Calculations on Cu3S2 in R-3m with DFT-PBEsol yield a mean atomic volume of 18.4 A^3/atom.

With DFT-r2SCAN, we obtain for Sn₂Ta₂O₇ in P4₁2₁2, #92 a mean atomic volume of 13.9 A^3/atom. In the lab, Sn2Ta2O7 (Fd-3m) shows a volume of 13.08 Å³/atom (diffraction).

With DFT-r2SCAN, we obtain for AlZr₃Si₂Se₃ in Pmmn, #59 a mean atomic volume of 18.9 A^3/atom.

With r2SCAN+rVV10, we obtain for Cs₄SnSe₄ in P-43n, #218 a mean atomic volume of 42.2 A^3/atom.